Computed values

Compound & Symmetry & Case & Theory & Remark & Result & lab value \\
\hline
monoclinic HfZrSi2O8 & P2 & - & DFT (PBE) & - & energy of formation -2.90 eV per atom & - \\
hexagonal CrVAs2Cl2 & P-6m2 & - & DFT-LDA & - & spin polarisation near the Fermi level 29.20 % & - \\
tetragonal Ge2SSe & P4/mmm & - & optB88-vdW & - & shear modulus (Hill average) 43.81 GPa; Young's modulus (Hill average) 105.3 GPa; elastic constant C11 114.0 GPa; elastic constant C12 51.59 GPa; elastic constant C13 10.53 GPa; elastic constant C33 155.7 GPa & - \\
Ge3SO6 & Cmcm & - & r²SCAN+rVV10 & - & volume 14.3 Å³ per atom & - \\
triclinic AgInSTe & P1 & - & PET-OMat-S (machine-learned potential) & - & energy of formation -0.35 eV per atom & - \\
GeSnO2 & P4/nmm & at 4 GPa & rev-vdW-DF2 & - & lattice constant a 3.686 Å; lattice constant c 8.664 Å; density 6.303 g/cm³; mean distance to the nearest neighbour 2.123 Å; shortest distance from O to its first shell of neighbours 2.097 Å; longest distance from O to its first shell of neighbours 2.198 Å & - \\
trigonal WMoTe4 & P-3m1 & (0001) in-plane biaxial strain of -1.5% & HSE06@PBE & - & calculated band gap 1.04 eV & - \\
beta-yttrium disilicate & C2/m & - & r2SCAN meta-GGA & - & volume 13.0 Å³ per atom & volume = 12.91 Å³/atom (100 K, diffraction) \\
Cu3TeS3Cl & R3m & +1.6% biaxial strain in the (0001) plane & SevenNet-0 (machine-learned potential) & - & lowest optical phonon at the zone centre (negative if imaginary) 38.19 cm⁻¹ & - \\
MgO & Fm-3m & - & PBE+D3(BJ) & - & hole mass (harmonic mean over directions) 0.863 m_e & - \\
BaSrTi2O6 & P4/mmm & -0.75% uniaxial strain along [001] & PET-OMat-S (machine-learned potential) & - & volume 12.6 Å³ per atom & - \\
monoclinic CdGeSi2O7 & C2 & - & SevenNet-0 (machine-learned potential) & - & bulk modulus 154 GPa & - \\
hexagonal RuSi (ruthenium monosilicide) & P63/mmc & external pressure of 4.5 GPa & DFT (PBE) & - & density of states within about 0.2 eV of the Fermi level 0.518 states/eV per atom; enthalpy relative to the P213 structure 269.4 meV/atom & - \\
cubic CaB6 (calcium hexaboride) & Pm-3m & - & DFT-LDA & - & bulk modulus 156 GPa & bulk modulus = 170 GPa (powder, synchrotron XRD in a diamond anvil cell at room temperature) \\
trigonal SrGaGeH & P3m1 & - & HSE06 hybrid DFT & - & calculated band gap 0.90 eV & - \\
cubic PbO (lead(II) oxide) & Fm-3m & - & DFT (PBE) & - & volume 17.9 Å³ per atom & PbO (P4/nmm): volume = 19.83 Å³/atom (295 K, diffraction) \\
zincblende SnGe & - & - & GFN1-xTB (tight binding) & - & shear modulus (Hill average) 22.96 GPa; Young's modulus (Hill average) 61.63 GPa; elastic constant C11 86.55 GPa; elastic constant C12 54.32 GPa; elastic constant C44 29.11 GPa & - \\
trigonal Al2Ge2O5 & P-3m1 & - & rev-vdW-DF2 & doubtful & lattice constant c 13.00 Å & - \\
monoclinic YInN2 & C2/m & - & SevenNet-0 (machine-learned potential) & - & volume 14.0 Å³ per atom & - \\
Zn6SSe5 & P3m1 & - & DFT (PBEsol) & - & mean electron mass 0.11 electron masses & - \\
cubic MgCu3O4 & P-43m & external pressure of 16 GPa & MS2 & - & net moment 0.37 μB per atom & - \\
HfPb4Ge5 & I-4 & - & DFT-LDA & doubtful: it includes the strain energy of another functional's geometry & energy of formation 0.35 eV per atom & - \\
cubic Re3MoO12 & Im-3m & - & DFT-LDA & - & density 6.641 g/cm³; mean distance to the nearest neighbour 1.872 Å; lattice constant a 7.509 Å; mean distance from the Re site to its first shell of neighbours 1.873 Å & - \\
hexagonal MgZnGeSb2 & P-6m2 & - & DFT (PBEsol) & - & calculated band gap 0.00 eV & - \\
orthorhombic InScAl2Sb4 & Pmm2 & - & PET-OMAD-S (machine-learned potential) & - & bulk modulus 47 GPa & - \\
In6TeSe3S2 & - & sheet & DFT (PBE) & doubtful & ionization potential 6.07 eV & - \\
tetragonal Sr2RuTaO6 & P4/mmm & ε_biax = +1.6% in the (001) plane, all other strains zero & DFT (PBEsol) & - & net moment 0.10 μB per atom & - \\
hexagonal LaCu2 & P6/mmm & - & DFT (PBEsol) & - & density of states within about 0.2 eV of the Fermi level 0.606 states/eV per atom; mean Fermi velocity 5.443 10⁵ m/s & - \\
IrWO5 & Amm2 & -1.6% biaxial strain in the (001) plane & r2SCAN meta-GGA & - & volume 12.8 Å³ per atom & - \\
rhombohedral LaScO3 (lanthanum scandate) & R3c & keeping the YScO3 lattice & DFT (PBEsol) & doubtful & hole mass (harmonic mean over directions) 1.633 m_e & - \\
CoNiGeSi & Pm & - & WC & - & density of states within about 0.2 eV of the Fermi level 0.370 states/eV per atom & - \\
rorisite (CaFCl) & P4/nmm & (100) in-plane biaxial strain of +2.4% & revPBE & - & mean electron mass 0.77 electron masses & - \\